cubic zirconium mononitride by DFT (PBEsol) -> DOS within ~0.2 eV of EF 0.326 states/eV per atom, ⟨vF⟩ 10.38 10⁵ m/s, orientationally averaged unscreened plasma frequency 8.930 eV, bulk resistivity × MFP, directional mean 6.537 10⁻¹⁶ Ω m²; vs measured: ZrN (Fm-3m): plasma energy = 8.08 eV (film, Drude-Lorentz fit to a published dielectric function)
B1 scandium monoantimonide by revTPSS -> DOS within ~0.2 eV of EF 0.176 states/eV per atom, ⟨vF⟩ 7.041 10⁵ m/s, shear modulus (VRH average) 38.91 GPa, VRH-averaged elastic modulus E 98.53 GPa, elastic tensor component C11 171.2 GPa, elastic tensor component C12 19.70 GPa
cubic copper(I) antimonide (Cu3Sb) (space group Fm-3m) by DFT (PBEsol) -> DOS within ~0.2 eV of EF 0.325 states/eV per atom, ⟨vF⟩ 6.459 10⁵ m/s
tetragonal ordered Hf0.5Zr0.5N (space group P4/nmm) by DFT (PBEsol) -> DOS within ~0.2 eV of EF 0.300 states/eV per atom, shear modulus (VRH average) 166.0 GPa, VRH-averaged elastic modulus E 415.0 GPa, elastic tensor component C11 485.8 GPa, elastic tensor component C12 223.3 GPa, elastic tensor component C13 115.8 GPa
TaWNb2 (space group Fm-3m) by DFT (PBEsol) -> DOS within ~0.2 eV of EF 1.017 states/eV per atom, ⟨vF⟩ 6.320 10⁵ m/s, shear modulus (VRH average) 59.15 GPa, VRH-averaged elastic modulus E 162.9 GPa, elastic tensor component C11 322.3 GPa, elastic tensor component C12 170.8 GPa
phi-AgIn2 by WC+SOC -> DOS within ~0.2 eV of EF 0.389 states/eV per atom
fcc calcium metal (space group Fm-3m), at 6 GPa by r2SCAN+D3(BJ) (remark: doubtful: the average over energy may be far from the value at the Fermi level itself, and can even change the other way) -> DOS within ~0.2 eV of EF 1.040 states/eV per atom
WC-type niobium mononitride (space group P-6m2) by MS2 -> DOS within ~0.2 eV of EF 0.096 states/eV per atom
Ti3VCN3 (space group P4mm) by DFT (PBEsol) -> DOS within ~0.2 eV of EF 0.471 states/eV per atom, shear modulus (VRH average) 198.9 GPa, VRH-averaged elastic modulus E 488.5 GPa, elastic tensor component C11 548.0 GPa, elastic tensor component C12 210.6 GPa, elastic tensor component C13 134.5 GPa
breithauptite (nickel monoantimonide) by DFT (PBEsol) -> DOS within ~0.2 eV of EF 0.513 states/eV per atom, ⟨vF⟩ 6.595 10⁵ m/s, shear modulus (VRH average) 56.98 GPa, VRH-averaged elastic modulus E 149.0 GPa, elastic tensor component C11 196.0 GPa, elastic tensor component C12 105.2 GPa
γ-titanium monoaluminide (space group P4/mmm), at 10 GPa by vdW-DF-cx -> DOS within ~0.2 eV of EF 0.857 states/eV per atom, ⟨vF⟩ 3.867 10⁵ m/s, orientationally averaged unscreened plasma frequency 5.178 eV, intraband plasma frequency ωp (E ∥ ab) 5.358 eV, bare c-axis plasma frequency ωp,c 4.798 eV, bulk resistivity × MFP, directional mean 8.153 10⁻¹⁶ Ω m²
rock salt scandium mononitride (space group Fm-3m), -1% uniaxial strain along [001] by DFT (PBE) -> DOS within ~0.2 eV of EF 0.021 states/eV per atom, elastic strain energy 1.423 meV per atom, tension-positive uniaxial stress -3.731 GPa
tetragonal Cd2SnSSe2 (space group I4mm), on the lattice of Pb2SnSSe2 by LAK -> DOS within ~0.2 eV of EF 0.139 states/eV per atom
fluorite-type lutetium dihydride (space group Fm-3m), at 2 GPa by DFT (PBEsol) -> DOS within ~0.2 eV of EF 0.189 states/eV per atom, ⟨vF⟩ 7.253 10⁵ m/s, orientationally averaged unscreened plasma frequency 5.184 eV, bulk resistivity × MFP, directional mean 13.56 10⁻¹⁶ Ω m²
cubic AgNi2Sn (space group Fm-3m) by DFT (PBEsol) -> DOS within ~0.2 eV of EF 0.549 states/eV per atom, ⟨vF⟩ 6.315 10⁵ m/s, shear modulus (VRH average) 35.22 GPa, VRH-averaged elastic modulus E 98.37 GPa, elastic tensor component C11 168.9 GPa, elastic tensor component C12 153.2 GPa
Cu (space group Fm-3m), at 6 GPa by revPBE -> DOS within ~0.2 eV of EF 0.281 states/eV per atom, ⟨vF⟩ 11.43 10⁵ m/s
rutile iridium dioxide, +2.4% biaxial strain in the (001) plane by DFT (r2SCAN) -> DOS within ~0.2 eV of EF 0.510 states/eV per atom, elastic strain energy 17.36 meV per atom, average in-plane stress (σxx + σyy)/2 (tensile > 0) 10.45 GPa
rock salt zirconium monocarbide, +3% uniaxial strain along [110] by DFT (PBE) -> DOS within ~0.2 eV of EF 0.152 states/eV per atom, ⟨vF⟩ 5.416 10⁵ m/s, orientationally averaged unscreened plasma frequency 3.209 eV, bulk resistivity × MFP, directional mean 30.88 10⁻¹⁶ Ω m², elastic strain energy 13.51 meV per atom, tension-positive uniaxial stress 10.80 GPa
rhombohedral TiMoN (space group R3m) by DFT (r2SCAN) -> DOS within ~0.2 eV of EF 0.492 states/eV per atom, ⟨vF⟩ 4.151 10⁵ m/s, shear modulus (VRH average) 62.13 GPa, VRH-averaged elastic modulus E 171.9 GPa, elastic tensor component C11 413.9 GPa, elastic tensor component C12 129.5 GPa
W3Ni (space group Pm-3m) by DFT (r2SCAN) -> DOS within ~0.2 eV of EF 0.722 states/eV per atom, ⟨vF⟩ 5.504 10⁵ m/s, shear modulus (VRH average) 82.43 GPa, VRH-averaged elastic modulus E 225.8 GPa, elastic tensor component C11 328.9 GPa, elastic tensor component C12 268.6 GPa
tetragonal IrCuAl2 (space group P4/mmm) by DFT (r2SCAN) -> DOS within ~0.2 eV of EF 0.255 states/eV per atom, shear modulus (VRH average) 90.38 GPa, VRH-averaged elastic modulus E 233.0 GPa, elastic tensor component C11 284.2 GPa, elastic tensor component C12 132.6 GPa, elastic tensor component C13 150.3 GPa
hcp lutecium, at 4 GPa by DFT (PBEsol) -> DOS within ~0.2 eV of EF 1.549 states/eV per atom, orientationally averaged unscreened plasma frequency 4.753 eV, intraband plasma frequency ωp (E ∥ ab) 4.041 eV, bare c-axis plasma frequency ωp,c 5.926 eV, bulk resistivity × MFP, directional mean 8.762 10⁻¹⁶ Ω m², ρ0λ within the basal plane 12.36 10⁻¹⁶ Ω m²
cubic niobium(IV) carbide, +3% biaxial strain in the (001) plane by PBEsol+SOC -> DOS within ~0.2 eV of EF 0.380 states/eV per atom, ⟨vF⟩ 7.791 10⁵ m/s
tetragonal TaZrC2 (space group I41/amd) by DFT (LDA) -> DOS within ~0.2 eV of EF 0.276 states/eV per atom